{"compound": "tetragonal ordered Mg0.2Hg0.8Te", "space_group": "I-4", "method": "the study of doping limits (r2SCAN+rVV10, against HSE06's band edges)", "EF − EV at the p-type doping limit [eV]": -0.08, "n-type doping limit below the conduction band minimum [eV]": -0.28, "larger of the n-type and p-type doping limits [eV]": -0.08}
{"compound": "(210) tetragonal RaNbO2N surface", "space_group": "P4/mmm", "method": "r2SCAN+rVV10", "remark": "perhaps lowered by a distortion", "E_surf [J/m^2]": 1.11}
{"compound": "D022 TaPd3", "system": "partner: sapphire(0001)", "method": "a learned potential, on a structure that it relaxed and DFT didn't", "work of adhesion Wad with α-Al₂O₃(0001) from a machine-learning potential (structure relaxed with that potential, not DFT) [J/m^2]": 1.55, "ratio of work of adhesion on sapphire(0001) to work of cohesion (computed and relaxed with a machine-learning potential, not DFT)": 0.32, "γ_int with sapphire(0001) (MLIP energy and geometry, not DFT-relaxed) [J/m^2]": 2.86}
{"compound": "monoclinic ScHf5N3", "space_group": "C2/m", "system": "neutral nitrogen vacancy, nitrogen chemical potential at its upper limit", "method": "r2SCAN", "energy of formation [eV]": 4.15}
{"compound": "KCr4O8", "space_group": "I4/m", "system": "(100) surface", "method": "RPBE", "E_ads(O) from RPBE [eV]": 1.07, "E_ads(Cl) from RPBE [eV]": -0.37, "DFT-RPBE ΔΔE_ads(O − Cl) [eV]": 1.45}
{"compound": "(100) monoclinic Gd3BiO3 surface", "space_group": "C2/m", "method": "r2SCAN", "remark": "on (100), next to Gd and O", "ΔE‡_diss(H2*, r²SCAN) [eV]": 0.45, "energy barrier for dissociating gaseous H2 on the surface (r²SCAN) [eV]": 0.335, "H2 dissociated-state energy with the fragments next to each other (r2SCAN meta-GGA) [eV]": -0.07, "r2SCAN transition-state energy for H2 dissociation [eV]": 0.33}
{"compound": "orthorhombic ScAlGe", "space_group": "Cmcm", "method": "r2SCAN, quasi-harmonic to first order", "αV/3 at room temperature (r2SCAN) [ppm/K]": 12.4, "linear thermal expansivity α averaged from 300 K to 1000 K using the r2SCAN meta-GGA [ppm/K]": 13.2, "average Grüneisen parameter at room temperature (r2SCAN)": 1.62, "αV BT (300 K, r²SCAN) [MPa/K]": 3.46, "linear thermal expansion coefficient along the a axis at room temperature (r2SCAN) [ppm/K]": 12.3, "r2SCAN lattice thermal expansion coefficient (1/b)(db/dT) at room temperature [ppm/K]": 12.6}
{"compound": "(121) orthorhombic Ca3Pd4P4 surface", "space_group": "Immm", "method": "RPBE", "E_ads(H) from RPBE [eV]": -0.23}
{"compound": "hexagonal YCuGe", "space_group": "P6_3/mmc", "method": "r2SCAN", "atomic volume [Å^3/atom]": 19.1}
{"compound": "Ge32PSe31", "space_group": "Pm-3m", "method": "r2SCAN", "atomic volume [Å^3/atom]": 22.0}
{"compound": "hexagonal GdPdPb", "space_group": "P-62m", "method": "r2SCAN", "atomic volume [Å^3/atom]": 23.1}
{"compound": "rhombohedral In6IrO12", "space_group": "R-3", "method": "r2SCAN+rVV10", "maximum local moment m_max [μ_B]": 1.14, "Js [T]": 0.00, "magnetic energy difference ΔE = E_other − EFM (lowest-energy other order) [meV per magnetic atom]": -5}
{"compound": "tetragonal Ba3Hf2Se7", "space_group": "I4/mmm", "method": "r2SCAN", "G [GPa]": 28, "Young's modulus E [GPa]": 73}
{"compound": "trigonal CuV2S4", "space_group": "P3m1", "method": "r2SCAN+rVV10", "formation enthalpy [eV per atom]": -0.93}
{"compound": "Mg4Zr", "space_group": "I4/mmm", "method": "r2SCAN", "atomic volume [Å^3/atom]": 22.3}
{"compound": "hexagonal silica (SiO2)", "space_group": "P6_222", "system": "boron on the silicon site", "method": "the study of a defect (r2SCAN, against HSE06's band edges, with one trapped carrier's self-interaction removed)", "formation energy of the defect with the Fermi level at mid-gap, under growth conditions that favour it [eV]": 0.92}
{"compound": "(012) monoclinic Ni3RhSi4 surface", "space_group": "P2_1/m", "method": "RPBE", "E_ads(H) from RPBE [eV]": -0.51}
{"compound": "trigonal TiTeSe", "space_group": "P3m1", "method": "r2SCAN+D4", "ρ_calc [g/cc]": 5.61, "energy relative to competing phases [meV/atom]": -8, "Fermi-level density of states [per eV per atom]": 0.33, "experiment": "TiTeSe (CdI2 type, P-3m1): density = 5.79 g/cm³ (X-ray diffraction)"}
{"compound": "orthorhombic nickel digermanide (NiGe2)", "space_group": "Cmce", "system": "interstitial nitrogen", "method": "r2SCAN", "N binding energy (one added atom) [eV]": -1.57, "change in cell volume induced by one extra nitrogen atom [Å³]": 11.1, "ΔM_tot of the cell on adding one N atom [μ_B]": 0.00}
{"compound": "triclinic BaLu7Nb8C16", "space_group": "P-1", "system": "ISPIN = 1", "method": "r2SCAN", "atomic volume [Å^3/atom]": 13.0}
{"compound": "PbSb2O6-type calcium metaantimonate", "method": "HSE06", "magnetization M [μB per atom]": 0.00}
{"compound": "rhombohedral Rb4MgCl6", "space_group": "R-3c", "method": "r2SCAN+rVV10", "atomic volume [Å^3/atom]": 30.2}
{"compound": "triclinic CaGd4O7", "space_group": "P-1", "method": "an estimate of Ce³⁺'s light (PBEsol ΔSCF and a learned potential's force constants, scaled to measurement)", "estimated photon energy of 5d → 4f emission from trivalent cerium [eV]": 2.48}
{"compound": "CdZn3S4", "space_group": "I-42m", "method": "r2SCAN+rVV10", "bulk modulus B0 [GPa]": 76}